crystal  space group  case  functional  remark  result  experiment
t-Se  -  -  PET-OMat-S (machine-learned potential)  -  volume 30 A^3/atom  volume 27.10 Å³/atom (diffraction)
Ta5Zr2TiSi4  Cmm2  -3% [010] uniaxial strain, lateral dimensions fixed  r2SCAN meta-GGA  -  DOS within ~0.4 eV of EF 0.538 states/eV per atom; energy difference ΔE with respect to the unstrained lattice 17.59 meV atom⁻¹; longitudinal stress in uniaxial tension (+) or compression (−) -11.73 GPa  -
Zr4Ru2N  Fd-3m  at 8 GPa  LAK  -  volume 17 A^3/atom  -
PbGe  F-43m  -  CHGNet 0.3.0 (machine-learned potential)  without LO-TO splitting  highest-frequency Γ mode without LO–TO splitting 162 cm⁻¹  -
GaIn2AlN4  Cm  -  PBE0@PBE  -  calculated electronic band gap 2.3 eV  -
PbTiO2S  P4mm  -  AM05  -  volume 17 A^3/atom  -
ordered W0.5Mo0.5O3  Amm2  sheared by +1.12% between the [010] and [001] axes  HSE06 hybrid DFT  -  calculated electronic band gap 2.6 eV  -
SnRuSr2O6  I4/m  under uniaxial strain of -0.8% in the [001] direction  SevenNet-0 (machine-learned potential)  -  volume 13 A^3/atom  -
As2OTe2  P4/nmm  P = 6 GPa  PBE+D3  doubtful  DOS within ~0.2 eV of EF 0.135 states/eV per atom  -
PtHf3Si4  Pm  -  r2SCAN meta-GGA  -  DOS within ~0.2 eV of EF 0.307 states/eV per atom  -
1T-TaS2  P-3m1  P = 2 GPa  DFT-LDA  without LO-TO splitting  highest-frequency Γ mode without LO–TO splitting 392 cm⁻¹  TaS2 (2H, P63/mmc) at ambient pressure: highest zone-centre phonon 404 cm⁻¹ (single crystal, 300 K, Raman spectroscopy)
SnNaP  P4/nmm  at the lattice parameters of NaZnP  DFT (PBEsol)  -  DOS within ~0.2 eV of EF 0.661 states/eV per atom  -
WHfO4  Cmmm  -  PET-OMat-S (machine-learned potential)  doubtful: it relaxed to a cell whose proportions differ from the given one's by over 8%  volume 13 A^3/atom  -
BaSrHf2O6  P4/mmm  +2% uniaxial strain along [010]  PW91  -  calculated electronic band gap 3.6 eV  -
Co3RuSi8  C2/m  -  GFN1-xTB (tight binding)  -  bulk elastic modulus 162 GPa  -
zincblende GaSb  F-43m  -  DFT (PBEsol)  -  volume 28 A^3/atom  -
PdFeB2  Amm2  -  DFT (PBEsol)  -  E_f -0.2 eV/atom  -
Al5W  P6_322  -  DFT (PBEsol)  -  E_f -0.2 eV/atom  -
AlScO3  R3c  -  r2SCAN meta-GGA  -  bulk elastic modulus 195 GPa  AlScO3 (orthorhombic perovskite, Pnma): bulk modulus 232 GPa (298 K)
MnTe2  Pa-3  at the lattice parameters of RuTe2  DFT (PBE)  -  average nearest-neighbor distance ⟨dNN⟩ 2.660 Å; average of the 6 shortest interatomic distances from the Mn site 2.660 Å  -
ordered Zr0.75Hf0.25O2  I-42m  -  DFT (PBEsol)  -  calculated electronic band gap 4.1 eV  -
ordered AlSb0.5As0.5  P3m1  at the lattice parameters of Ga2SbAs  DFT (PBE)  -  lowest Γ-point phonon frequency excluding acoustic modes (imaginary reported as negative) 57.06 cm⁻¹  -
Pb6S5Se  P-3m1  -  PBE0@PBE  -  calculated electronic band gap 1.4 eV  -
GaAl5N6  P3m1  -  PBE0@PBE  -  calculated min. direct gap 5.505 eV  -
beta-tridymite SiO2  P6_3/mmc  under biaxial strain of +1.6% in the (10-10) plane, other dimensions fixed  PBE+D3(BJ)  -  CBM effective mass 0.58 m0  SiO2 (amorphous): electron mass 0.5 m_e (film, tunnelling effective mass, thermally grown thin oxide, Fowler-Nordheim tunnelling)
MnFe2Ni3  P4/mmm  -1% biaxial strain in the (001) plane  rSCAN  -  DOS within ~0.2 eV of EF 0.557 states/eV per atom; degree of spin polarisation around EF -41.41 %; maximum atom-resolved spin moment 3.370 Bohr magnetons  -
zinc-blende GaBi  F-43m  +0.8% uniaxial strain along [001]  DFT (PBEsol)  -  energy difference ΔE with respect to the unstrained lattice 0.219 meV atom⁻¹; longitudinal stress in uniaxial tension (+) or compression (−) 0.291 GPa  -
Al2NP  P3m1  -  rVV10  -  volume 15 A^3/atom  -
ordered Ge0.5Si0.5C  P-4m2  -0.75% (001) biaxial strain  DFT (PBE)  -  volume 11 A^3/atom  -
Sn2CuAu  P-3m1  +3% (0001) biaxial strain  PW91  -  DOS within ~0.4 eV of EF 0.378 states/eV per atom; energy difference ΔE with respect to the unstrained lattice 15.58 meV atom⁻¹; avg. in-plane stress (+ = tension) 3.814 GPa  -
WReO6  P4/mmm  +3% biaxial strain in the (110) plane  DFT (PBE)  doubtful  energy difference ΔE with respect to the unstrained lattice 30.37 meV atom⁻¹  -
GeMo2SnTe6  R3  -  PBE+D2  -  DOS within ~0.2 eV of EF 0.434 states/eV per atom; degree of spin polarisation around EF 73.28 %; maximum atom-resolved spin moment 1.777 Bohr magnetons  -